DFT results

Task: estimate the DFT (PBEsol) result for Sr2PbZrO6 in P4/mmm (at p = 3 GPa).
Answer: volume 14.3 Å³ per atom

Task: estimate the MACE-MPA-0 (machine-learned potential) result for Pb4HgS5 in I-4m2.
Answer: volume 34.7 Å³ per atom

Q: What does DFT (PBEsol) give for crednerite (CuMnO2) (remark: not the ground state)?
A: The volume is 11.3 Å³ per atom.
In experiments on it, the volume is 11.38 Å³/atom (diffraction).

Task: estimate the DFT (PBE) result for Fe3Co4Ni2Si3 in P-3m1 (+1% (0001) biaxial strain).
Answer: volume 11.3 Å³ per atom

Q: What does r2SCAN meta-GGA give for ordered Zr0.5Ti0.5MoSi2 in Pmm2 (-1% uniaxial strain parallel to [001])?
A: The volume is 15.7 Å³ per atom.

Task: estimate the r2SCAN meta-GGA result for InGaN2 in P-4m2 (-1% biaxial strain in the (001) plane).
Answer: volume 13.3 Å³ per atom

Q: What does PET-OMAD-S (machine-learned potential) give for Cs2LiSbI6 in Fm-3m (at p = 1.5 GPa)?
A: The volume is 37.8 Å³ per atom.

Q: What does SevenNet-l3i5 (machine-learned potential) give for Cu2ScAlO4 in C2/m?
A: The volume is 11.6 Å³ per atom.

Q: What does DFT (PBEsol) give for ordered Nb0.5Ta0.5C in P4/mmm?
A: The volume is 11.0 Å³ per atom.

Q: What does MACE-MPA-0 (machine-learned potential) give for L12 MnPt3 in Pm-3m?
A: The volume is 15.2 Å³ per atom.
As measured, it has a volume of 14.83 Å³/atom (diffraction).

Task: estimate the PET-OMat-S (machine-learned potential) result for HfNbSi2 in Immm.
Answer: volume 16.8 Å³ per atom

Task: estimate the DFT-LDA result for β-Nb3Br8 (+1% (0001) biaxial strain).
Answer: volume 24.6 Å³ per atom
Experimentally, unstrained Nb3Br8 (R-3m) has a volume of 25.64 Å³/atom (diffraction).